Calculations on Al₆PAs₅ (Cm) with LDA yield a calculated largest energy gap near the Fermi level of 1.284 eV and a calculated energy separation between the highest filled and lowest empty states of 1.284 eV.

With vdW-DF-cx, we obtain for Ba₂ZrSnO₆ (P4/mmm) a calculated largest energy gap near the Fermi level of 2.083 eV and a calculated energy separation between the highest filled and lowest empty states of 2.083 eV. Experiment gives BaZr0.5Sn0.5O3 (alloy, Pm-3m) a band gap of 4.2 eV (UV-vis diffuse reflectance at room temperature).

Calculations on a neutral Ti-on-Sr antisite in cubic SrTiO3 (Pm-3m) (40-atom cell) with PBEsol yield a calculated largest energy gap near the Fermi level of 1.722 eV and a calculated energy separation between the highest filled and lowest empty states of 0.000 eV. As measured, undoped SrTiO3 (cubic perovskite, Pm-3m) has a band gap of 3.3 eV (indirect, approximate).

Calculations on the neutral Va_W defect in a sheet of WHfSTe₃ (supercell of 36 atoms) with r2SCAN yield a calculated largest energy gap near the Fermi level of 0.228 eV and a calculated energy separation between the highest filled and lowest empty states of 0.016 eV.

With PBE, we obtain for CuAu-ordered Ga₂PAs a calculated largest energy gap near the Fermi level of 1.176 eV and a calculated energy separation between the highest filled and lowest empty states of 1.176 eV. When Ga2PAs (alloy, F-43m) is measured, the band gap is 2.0 eV (300 K).

With HSE06@PBE, we obtain for a neutral Se vacancy in trigonal Se (P3121) (27-atom cell) (remark: doubtful) a calculated largest energy gap near the Fermi level of 0.825 eV. Experiment gives undoped Se (hexagonal, P3121) a band gap of 1.74 eV (300 K, direct).

With HSE06@PBE, we obtain for the neutral Fᵢ defect in α-cesium chloride (Pm3̄m) (supercell of 32 atoms) a calculated largest energy gap near the Fermi level of 4.533 eV, a calculated energy separation between the highest filled and lowest empty states of 1.891 eV, a net spin magnetization integrated over the cell of 1 μ_B and a maximum local spin moment of 0.295 μ_B. Measurements on undoped CsCl (Pm-3m) find a band gap of 8.4 eV (approximate, exciton absorption not clearly separated, optical absorption).

With PBE, we obtain for a neutral Ge-on-In antisite in In6PtGe2O9 (Fm-3m) (36-atom cell) a calculated largest energy gap near the Fermi level of 1.017 eV and a calculated energy separation between the highest filled and lowest empty states of 0.000 eV.